DFT results

formula, space group, system, functional, result, expt.
GaTaO₄, "P1, #1", -, DFT (PBEsol), volume 10.8 Å³ per atom, -
SnGeSi₆, "C2, #5", I-4 order, DFT (PBEsol), volume 21.9 Å³ per atom, -
GaAlS₃, "Cmc2₁, #36", -, HSE06+D3, calculated smallest direct gap 3.756 eV, -
rhombohedral AgBiSe₂, "R3̄m, #166", at 3 GPa, MACE-MPA-0 (machine-learned potential), volume 24.1 Å³ per atom, AgBiSe2 (R-3m) at ambient pressure: volume 24.77 Å³/atom (diffraction)
MnFe₂Si₃, "Cmmm, #65", -, DFT (r2SCAN), volume 13.2 Å³ per atom, -
Mg2C3, Pnnm, -2% biaxial strain in the (001) plane, rSCAN, "hole mass (harmonic mean over directions) 1.287 m_e; energy relative to the unstrained cell 6.930 meV/atom; mean in-plane stress, positive in tension -4.195 GPa", -
SnPtS₃Te, "P3m1, #156", -, rev-vdW-DF2, energy of formation -0.31 eV per atom, -
La₄PtSe₃, "Cmmm, #65", +1% uniaxial strain along [010], DFT (PBEsol), volume 27.5 Å³ per atom, -
BaGa₂Al₂O₇, "R32, #155", -, vdW-DF-cx, mean electron mass 0.46 electron masses, -
LuPdSn2, P4/nmm, -, PET-OMat-S (machine-learned potential), lowest optical phonon at the zone centre (negative if imaginary) 42.79 cm⁻¹, -
V₆WFe, "Amm2, #38", -, r2SCAN+rVV10, volume 13.0 Å³ per atom, -
ScAu₆Zn, "P4/mmm, #123", -, DFT-LDA, calculated band gap 0.00 eV, -
hexagonal La₂O₂S, "P3̄m1, #164", +3% biaxial strain in the (0001) plane, optB86b-vdW, volume 20.2 Å³ per atom, unstrained La2O2S (P-3m1): volume 19.70 Å³/atom (diffraction)
K₃Na₂AuO₂Te, "P4̄m2, #115", -, r2SCAN+D4, volume 26.5 Å³ per atom, -
LiTiIrSn, "F4̄3m, #216", on the lattice of LiHfIrSn, DFT (PBEsol), bulk modulus 113 GPa, -
ScMn₂Ga₄, "I4/mmm, #139", -, MACE-MPA-0 (machine-learned potential), energy of formation -0.35 eV per atom, -
LaSH, "P6̄m2, #187", -, DFT (r2SCAN), hole mass (harmonic mean over directions) 0.466 m_e, -
BaNiCl₆, "R3̄m, #166", at 2 GPa, DFT (r2SCAN), volume 22.9 Å³ per atom, -
Ni2CuAgIn2, Amm2, -, DFT (r2SCAN), volume 17.3 Å³ per atom, -
NiTi, P-3, -0.5% uniaxial strain along [0001], DFT (r2SCAN), mean transverse strain 0.202 %, -
Co6NiTi2Si2, P3m1, -, mBEEF, calculated band gap 0.00 eV, -
HfMn3Ga8, P3m1, -, DFT (PBEsol), net moment 0.80 μB per atom, -
Ba₂AuCuAs₂, "P6̄m2, #187", -, hybrid DFT (HSE06), calculated band gap 0.00 eV, -
Ru₅NiAl₆, "Cmmm, #65", -, DFT-LDA, calculated band gap 0.00 eV, -